Calculated properties

With r²SCAN+rVV10, we obtain for NiHfS2 (space group R3m) a volume of 17.1 Å³/atom.
Calculations on BeCO3 (space group R-3c) with HSE06 hybrid DFT yield a volume of 7.1 Å³/atom.
Experimentally, Pb3V2O8 (R-3m) has a volume of 16.27 Å³/atom (diffraction). Calculations on Pb3V2O8 (lead orthovanadate) (space group P21/c, #14) with r²SCAN+rVV10 yield a volume of 15.1 Å³/atom.
With DFT-LDA, we obtain for MoTaKO6 (space group Cmm2, #35) a volume of 13.0 Å³/atom.
With r2SCAN meta-GGA, we obtain for SnHgDy (space group P63/mmc, #194) a volume of 25.7 Å³/atom.
With DFT (PBEsol), we obtain for RhZr2 (space group P6222, #180) a volume of 19.2 Å³/atom.
With r²SCAN+rVV10, we obtain for Bi2CdSr (space group I4/mmm, #139) a volume of 31.0 Å³/atom.
Calculations on Cs3Ge2Br9 (space group P3m1, #156) with r²SCAN+rVV10 yield a volume of 33.4 Å³/atom.
With r2SCAN meta-GGA, we obtain for Sn3Pt2NiMg3 (space group P3m1, #156) a volume of 20.1 Å³/atom.
Calculations on Sr3Ru(CN)4 (space group P1) with r²SCAN+rVV10 yield a volume of 17.4 Å³/atom.
Calculations on Cd3BaLiP3 (space group R3m, #160) with r²SCAN+rVV10 yield a volume of 22.9 Å³/atom.
Experiment gives TlCs3F6 (I4/mmm) a volume of 22.22 Å³/atom (diffraction). With r2SCAN meta-GGA, we obtain for TlCs3F6 (space group Fm-3m, #225) a volume of 24.1 Å³/atom.